SrZnIn (C2/m) by DFT-r2SCAN => Re(ε) at 633 nm -4.9, imaginary part of the dielectric function at 633 nm 25
Cs2TeI4Cl2 (I4/mmm, No. 139) by r2SCAN+rVV10 => energy offset between the first and second valence bands 0.60 eV
Sc3Mg2Cu3 (Immm) by DFT-r2SCAN => formation enthalpy -0.16 eV/atom
AlZn4Ti5 (P4/mmm, No. 123) by DFT-r2SCAN => net magnetic moment μ 0.28 Bohr magnetons per atom
Mo3V2Nb3 (Immm, No. 71) by DFT-r2SCAN => unscreened plasma energy of the conduction electrons 6.18 eV, lowest of the three principal unscreened plasma energies 4.61 eV, ħω of the lowest plasmon 11.07 eV, plasmonic quality factor −ε_1/ε_2 at 633 nm 0.21, α_s (opaque sample) 33 %, T_lum (film thickness 10 nm) 16 %
Co2ScSiC (Cmcm, No. 63) by DFT-r2SCAN => shear modulus 92.7 GPa, Young's modulus E 240 GPa, lateral contraction ratio ν 0.30, ρ_calc 5.68 g cm⁻³, bulk modulus of elasticity 196 GPa, universal anisotropy index A^U 0.42
CaPd2P (Cmcm) by DFT-r2SCAN => Pd 4d electron count per atom (filled states) 9.4, occupied Pd 4d band centre relative to E_F -3.19 eV, P 3p electron count per atom (filled states) 3.9, occupied P 3p band centre relative to E_F -4.18 eV
Ru5Nb2GeB2 (P4/mbm, No. 127) by DFT-r2SCAN => Nb 4d partial density of states at the Fermi level per eV per Nb atom 0.59, Ru 4d partial density of states at the Fermi level per eV per Ru atom 0.29, Ge 4s partial density of states at the Fermi level per eV per Ge atom 0.010, Ge 4p partial density of states at the Fermi level per eV per Ge atom 0.055, B 2p partial density of states at the Fermi level per eV per B atom 0.072
MoNiSr2O6 (P2_1/c, No. 14) by r2SCAN+U => average electron effective mass 3.10 m_e
ordered NaMg0.5Cd0.5Cl3 (R3, No. 146) by DFT-r2SCAN => m_h* (ab plane) 6.6 m_e, m_h* (∥ c) 3.0 m_e
Sn5Ga2La4 (P2/m, No. 10) by DFT-r2SCAN => theoretical SOC-corrected band gap 0.00 eV
Ba3BiN (Pm-3m) by r2SCAN+rVV10 => avg. Bader charge (Ba) 1.25 e, avg. Bader charge (Bi) -1.86 e, avg. Bader charge (N) -1.88 e
antifluorite Mg2Ge (Fm-3m, No. 225) by DFT-r2SCAN => first-order pressure coefficient of the electronic gap -13.9 meV/GPa, theoretical slope of E_g versus the natural logarithm of volume 0.77 eV, theoretical change in the smallest direct energy gap per unit volumetric strain -6.05 eV, bulk modulus of elasticity 55.8 GPa [observed: bulk modulus 54.6 GPa (single crystal, from measured single-crystal elastic constants)]
CrN2 (P-6m2, No. 187) by DFT-r2SCAN => electronic band gap at the r2SCAN level without SOC 0.58 eV
Ta3WP6O24 (R3, No. 146) by r2SCAN+U => mean atomic volume 14.3 Å3/atom
AlZrFe2 (Pmma, No. 51) by DFT-r2SCAN => EFG tensor eigenvalue V_zz for Zr 6.22 ×10²¹ V/m², η_Q(Zr) 0.53, magnitude of e²qQ/h at the Zr site 26.5 MHz, highest nuclear quadrupole resonance frequency of zirconium 7.57 MHz, EFG tensor eigenvalue V_zz for Al 1.81 ×10²¹ V/m², η_Q(Al) 0.30